First-principles data

AgYTe2 (space group #113) by DFT (r2SCAN) → energy of formation -1.1 eV per atom
Rb2MnCl4 (space group #139) by r²SCAN+rVV10 → energy of formation -2.1 eV per atom
LiTlSe2 (space group #115) by DFT (r2SCAN) → energy of formation -0.7 eV per atom
LaYbAs (space group #129) by r²SCAN+rVV10 → energy of formation -1.1 eV per atom
Ca2Cu2Ga (space group #71) by DFT (r2SCAN) → energy of formation -0.3 eV per atom
Al2ReO3(CN)3 (space group #146) by DFT (PBEsol) → energy of formation -0.6 eV per atom
BeSiF6 (space group #148) by hybrid DFT (HSE06) → energy of formation -3.2 eV per atom
Rb5AgSe3 (space group #36) by DFT (r2SCAN) → energy of formation -1.1 eV per atom
Dy2PtAu3In2 (space group #115) by DFT (PBE) → energy of formation -0.8 eV per atom
NaMnO2 (space group #15) by r²SCANh → energy of formation -2.0 eV per atom
LaNi5Sn (space group P63/mmc) by DFT (r2SCAN) → energy of formation -0.3 eV per atom
RbSnBi (space group #186) by DFT (PBE) → energy of formation -0.3 eV per atom
ordered Hf0.5Zr0.5O2 (space group #6) by DFT (r2SCAN) → energy of formation -3.7 eV per atom
Ba2CoO3I (space group #26) by r²SCAN+U+rVV10 → energy of formation -2.2 eV per atom
CsAu2As (space group #141) by DFT (r2SCAN) → energy of formation -0.4 eV per atom
ScTi3O6 (space group #146) by DFT (r2SCAN) → energy of formation -3.3 eV per atom
LiScO2 (space group #141) by DFT (r2SCAN) → energy of formation -3.2 eV per atom
Cs5SbS4 (space group #8) by r²SCAN+rVV10 → energy of formation -1.1 eV per atom
Bi2NiMnO6 (space group #15) by r²SCAN+U → energy of formation -1.5 eV per atom
MgAg3Ga2 (space group #71), no spin by DFT (r2SCAN) → energy of formation 0.0 eV per atom
Li3Sc6Ag5Si4 (space group P-62m) by DFT (r2SCAN) → energy of formation -0.5 eV per atom
Cs2NaGdCl6 double perovskite by r²SCAN+rVV10 → energy of formation -2.5 eV per atom [experimental value: formation enthalpy -2380 kJ/mol (ideal cryolite (elpasolite), cubic, single crystal, 298 K, solution calorimetry with thermochemical cycle)]
KBiF6 (space group R-3) by PBE0 → energy of formation -2.3 eV per atom
CoTaO4 (space group #109) by DFT (r2SCAN) → energy of formation -2.3 eV per atom